Ac2MgSb4 in P-4m2
functional: r²SCAN+rVV10
bulk modulus: 53 GPa
shear modulus: 26 GPa
Young's modulus: 66 GPa

Rb2NbOBr5 in I4mm
functional: GW (G₀W₀@r²SCAN)
theoretical band gap: 3.68 eV

MnNiGe in P4/nmm
functional: DFT-PBE
formation energy: -0.21 eV/atom

Be4BN in P4/mmm
functional: DFT-r2SCAN
volume: 7.1 Å³/atom

NaCuSe in P63/mmc
functional: DFT-r2SCAN
formation energy: -0.73 eV/atom

LuZr4Pb3Se in P-31m
functional: DFT-r2SCAN
density: 9.98 g/cm³
energy above competing phases: 59 meV/atom
cohesive energy: 4.90 eV/atom
states at Fermi level: 0.41 per eV per atom

ordered ZnTe0.25S0.75 in I-42m
functional: DFT-HSE06
theoretical band gap: 2.74 eV

CsCu3OTe in P3m1
functional: DFT-HSE06
theoretical least direct gap: 1.83 eV

Na2MgC4 in P-4m2
functional: DFT-r2SCAN
density: 1.35 g/cm³
energy above competing phases: 190 meV/atom
cohesive energy: 4.71 eV/atom

Ta6C3O in R-3m
functional: r²SCAN+rVV10
formation energy: -1.02 eV/atom

WCoBe2 in P4mm
functional: DFT-r2SCAN
volume: 10.4 Å³/atom

LiClO4 in I-4
functional: DFT-HSE06
formation energy: -0.57 eV/atom
measured: LiClO4 (Pnma): formation enthalpy -382.2 kJ/mol (298 K)

B1 CsF
functional: DFT-r2SCAN
volume: 27.2 Å³/atom
measured: volume 27.11 Å³/atom (diffraction)

VO(AsO4) in P4/n, element: V
functional: PBEsol+U+V (U and V by linear response)
largest moment of an atom by PBEsol+U+V: 0.00 μB

NiBO3 in C2/c
functional: r²SCAN+rVV10
formation energy: -1.80 eV/atom

CoMnS2 in R3m
functional: r²SCAN+rVV10
net magnetic moment: 0.00 μB/atom

Cu2Mn2O5 in C2/m
functional: DFT-r2SCAN
density: 4.35 g/cm³

LiCr2VO6 in R3
functional: DFT-r2SCAN
density: 4.50 g/cm³
energy above competing phases: 54 meV/atom
cohesive energy: 5.47 eV/atom

BaAlSiN3 in Cc
functional: DFT-r2SCAN
net magnetic moment: 0.00 μB/atom

Ra2YBiO6 in Fm-3m
functional: DFT-r2SCAN
density: 8.57 g/cm³
energy above competing phases: -119 meV/atom
cohesive energy: 5.23 eV/atom

Mg2CdSb2 in Cm
functional: r²SCAN+rVV10
formation energy: -0.30 eV/atom

RbHgF4 in Cmmm
functional: DFT-HSE06
net magnetic moment: 0.00 μB/atom

Rb2GeF6 in P-3m1
functional: DFT-HSE06
volume: 16.4 Å³/atom
measured: volume 15.61 Å³/atom (diffraction)

Fe3NiAs4 in Pmc21
functional: DFT-r2SCAN
volume: 14.1 Å³/atom

Na2Ag2SnTe4 in C2/m
functional: DFT-r2SCAN
volume: 31.0 Å³/atom

GdCoIr4 in P63/mmc
functional: DFT-r2SCAN
density: 16.24 g/cm³
energy above competing phases: 101 meV/atom
cohesive energy: 6.52 eV/atom
states at Fermi level: 0.97 per eV per atom

LaAc3Fe4O12 in P42/nmc
functional: DFT-HSE06
volume: 12.5 Å³/atom

Sc2Rh6B in Fm-3m
functional: DFT-PBE
volume: 14.3 Å³/atom

YGaGe in P3m1
functional: DFT-r2SCAN
formation energy: -0.73 eV/atom

KCoFe3O7 in P3
functional: r²SCAN+U fit to orders, Monte Carlo
Néel temperature by the fit to orders: 1202 K

ScTiSiP in Pmmn
functional: DFT-r2SCAN
density: 3.75 g/cm³
energy above competing phases: 55 meV/atom
cohesive energy: 5.38 eV/atom
states at Fermi level: 0.58 per eV per atom

Rb2SnAs2 in Ibam
functional: DFT-HSE06
volume: 37.1 Å³/atom
measured: volume 36.15 Å³/atom (diffraction)